{"formula": "monoclinic B3NiPt6", "sg": "Cm", "xc": "PBE", "net magnetization [μ_B/atom]": 0.00}
{"formula": "trigonal BaGaGeH", "sg": "P3m1", "case": "on the lattice of SrGaGeH", "xc": "HSE06", "calculated electronic band gap [eV]": 0.94}
{"formula": "BiS3Sb", "case": "2D sheet", "xc": "MS2", "remark": "doubtful: it includes the strain energy of another functional's geometry", "heat of formation [eV/atom]": -0.28}
{"formula": "tetragonal CaCu2O4", "sg": "I41/a", "case": "-3% biaxial strain in the (001) plane", "xc": "PBEsol", "cell volume per atom [Å3/atom]": 10.4}
{"formula": "tetragonal ClNPt2", "sg": "P-4m2", "case": "-1.6% biaxial strain in the (001) plane", "xc": "PBE", "remark": "doubtful", "strain energy E_s [meV/atom]": 4.037}
{"formula": "tetragonal ordered Sc0.5In0.5N", "sg": "P4/mmm", "xc": "PET-MAD-S 1.6 (machine-learned potential)", "ΔE relative to the Pmm2 configuration [meV/atom]": 13.50}
{"formula": "hexagonal ordered W0.8Mo0.2N", "sg": "P-6m2", "case": "+1.6% biaxial strain in the (0001) plane, other dimensions held", "xc": "PBEsol", "mean in-plane normal stress in the tension-positive convention [GPa]": 12.64}
{"formula": "orthorhombic barium monosilicide (BaSi)", "sg": "Cmcm", "case": "at 1 GPa", "xc": "PBEsol", "electronic DOS in a window of about ±0.2 eV centered on the Fermi energy [states/eV per atom]": 0.329}
{"formula": "tetragonal CoF6LiSc", "sg": "P42nm", "xc": "PBE+U", "highest spin moment of any atom [Bohr magnetons]": 2.800}
{"formula": "TiSi2O6", "sg": "C222", "xc": "PBEsol", "cell volume per atom [Å3/atom]": 15.7}
{"formula": "rhombohedral ordered TaSi1.5Ge1.5C", "sg": "R3m", "xc": "LDA", "electronic DOS in a window of about ±0.2 eV centered on the Fermi energy [states/eV per atom]": 0.534}
{"formula": "monoclinic GeMoSi", "sg": "Cm", "xc": "MACE-MPA-0 (machine-learned potential)", "lowest optical-branch frequency at the BZ center (negative for an imaginary mode) [cm-1]": 155.3}
{"formula": "cubic aluminum (Al)", "sg": "I-43d", "xc": "LDA", "cell volume per atom [Å3/atom]": 17.0, "experiment": "Al (Fm-3m): volume 16.60 Å³/atom (diffraction)"}
{"formula": "klockmannite copper(II) selenide", "sg": "P63/mmc", "xc": "PBEsol", "heat of formation [eV/atom]": -0.11, "experiment": "formation enthalpy -33.5 kJ/mol (powder, 298.15 K, EMF)"}
{"formula": "tetragonal ordered Sc0.75Ga0.25N", "sg": "P4/mmm", "case": "on the lattice of Sc3InN4", "xc": "HSEsol", "calculated smallest direct gap [eV]": 1.353}
{"formula": "Y2InN3", "sg": "P-3m1", "case": "at 10 GPa", "xc": "PET-OMat-S (machine-learned potential)", "stiffness matrix element C44 [GPa]": 99.60}